Formula, Symmetry, Case, Functional, Remark, Result, lab value
α-titanium nitride bromide, -, "-4.5% uniaxial strain along [001], other dimensions held", MACE-MPA-0+D3(BJ) (machine-learned potential), without LO-TO splitting, highest phonon wavenumber at q = 0 (without LO–TO splitting) 596 cm⁻¹, -
AuNi3Sn4, C2/m, -, DFT (r2SCAN), doubtful: it includes the strain energy of another functional's geometry, E_form -0.18 eV atom⁻¹, -
Ni5Hg4Ga, P4/m, -, PET-OMat-S (machine-learned potential), -, C44 47.84 GPa, -
TaNbW2S8, P-6m2, -, GFN1-xTB (tight binding), -, C33 89.94 GPa; C44 4.67 GPa; Poisson's ratio (Hill) 0.322, -
Cd3Se2Te, P63mc, -, PBE0@PBE, -, calculated band-gap energy 1.53 eV, -
BaCaHf2O6, Fm-3m, -, HSE03, -, calculated band-gap energy 4.99 eV, -
Y2InGaO6, P-6m2, at 8 GPa, DFT (PBEsol), -, change in cell volume -4.341 %, -
Ti2W5, Fmmm, +1% uniaxial strain along [100], DFT (PBE), -, DOS near E_F (about ±0.2 eV) 0.845 states/eV per atom, -
tetrabromostannane, P21/c, at 2 GPa, r²SCAN+D3(BJ), -, CBM effective mass 0.57 m_0, -
HfWN2, P-6m2, -, DFT (PBEsol), -, crystallographic density D_x 15.00 g cm⁻³; mean nearest-neighbor separation 2.190 Å; a 2.920 Å; lattice parameter c 5.852 Å; ⟨d⟩ from the W site to its 6 NNs 2.146 Å, -
C4Si, R-3m, -, DFT (PBEsol), -, Debye temperature Θ_D from the average sound velocity 1500 K, -
MgZnO2, P-4m2, +1.2% biaxial strain in the (001) plane, GW (G₀W₀@PBE), -, calculated band-gap energy 3.57 eV, "Mg0.5Zn0.5O (alloy): band gap = 4.5 eV (film, metastable solid solution)"
SnGe, P-6m2, +2% biaxial strain in the (11-20) plane, DFT (PBEsol), -, cell volume per atom 29.3 A^3/atom, -
GeSi2N4, Pm, -3% biaxial strain in the (100) plane, HSE06@PBE, -, calculated band-gap energy 5.47 eV, -
HgZnS2, P3m1, P3m1 order with 38% unlike pairs, PET-OMat-S (machine-learned potential), -, relative energy vs. the P3m1 ordering with 25% heteroatomic pairs -0.162 meV/atom, -
NaGdO2, I41/amd, -, DFT (PBE), -, a 4.677 Å; lattice parameter c 10.63 Å; crystallographic density D_x 6.061 g cm⁻³; mean nearest-neighbor separation 2.342 Å; minimum first-shell coordination distance d_min of O 2.336 Å; longest O bond length in the first coordination shell 2.361 Å, "a = 4.66, c = 10.53 Å (α-LiFeO2 type)"
Fe2CoNiB2, Pma2, -, DFT (PBEsol), -, cell volume per atom 8.5 A^3/atom, -
Cu2AlGaO4, P-3m1, -, MACE-MPA-0 (machine-learned potential), -, cell volume per atom 10.9 A^3/atom, -
CdZnSe2, P3m1, -, MACE-MPA-0 (machine-learned potential), -, cell volume per atom 26.9 A^3/atom, -
Y2InGaS6, P-6m2, at 16 GPa, DFT (PBEsol), -, a 4.023 Å; lattice parameter c 14.23 Å; crystallographic density D_x 4.618 g cm⁻³; mean nearest-neighbor separation 2.383 Å; avg. 1NN shell distance (S site) 2.445 Å, -
Ag5InAsO6, P312, -, DFT (PBEsol), -, DOS near E_F (about ±0.4 eV) 0.137 states/eV per atom, -
BiGe2SbTe5, P3m1, -, r²SCAN+rVV10, -, CBM effective mass 0.10 m_0, -
TiCoGa5, P4/mmm, at 12 GPa, DFT (PBE), -, a 3.960 Å; lattice parameter c 6.353 Å; crystallographic density D_x 7.592 g cm⁻³; mean nearest-neighbor separation 2.472 Å; minimum first-shell coordination distance d_min of Ga 2.370 Å; longest Ga bond length in the first coordination shell 2.800 Å, -
WMoS4, P-6m2, +1% biaxial strain in the (0001) plane, PBE+D3(BJ), -, total energy per atom referenced to zero strain 2.907 meV/atom; mean in-plane stress σ_∥ (positive = tensile) 2.829 GPa, -
Ru3Ir, Pmm2, -, DFT (PBEsol), -, calculated band-gap energy 0.00 eV, -
Cu2In2SnSb, P-4m2, +4.5% biaxial strain in the (001) plane, DFT (PBEsol), -, a 4.703 Å; lattice parameter c 6.091 Å; crystallographic density D_x 7.362 g cm⁻³; mean nearest-neighbor separation 2.797 Å; minimum first-shell coordination distance d_min of In 2.813 Å; longest In bond length in the first coordination shell 2.813 Å, -
Ba2AgSb, Fm-3m, -1% biaxial strain in the (110) plane, PBE+D3(BJ), -, total energy per atom referenced to zero strain 1.443 meV/atom; mean in-plane stress σ_∥ (positive = tensile) -0.676 GPa, -
CO2, C2/c, -, DFT (PBE), -, ⟨d⟩ from the C site to its 4 NNs 1.396 Å, -
MgGaCH, P4/mmm, -, DFT (PBEsol), -, crystallographic density D_x 4.225 g cm⁻³; mean nearest-neighbor separation 2.188 Å; a 3.095 Å; lattice parameter c 4.393 Å; ⟨d⟩ from the Ga site to its 6 NNs 2.191 Å, -
Ga4N3As, Pmm2, +2.25% shear strain between [010] and [100], PET-OMat-S (machine-learned potential), -, total energy per atom referenced to zero strain 1.200 meV/atom; tangential stress 1.183 GPa, -
NbTaC2, P4/mmm, on the lattice of HfTaC2, DFT (PBEsol), -, frequency of the lowest Γ-point optical mode (negative values denote imaginary frequencies) 169.2 cm⁻¹, -
diamond (carbon), -, +4.5% uniaxial strain along [001], PET-MAD-S 1.6 (machine-learned potential), -, cell volume per atom 5.8 A^3/atom, "unstrained C (Fd-3m): volume = 5.67 Å³/atom (283 K, diffraction)"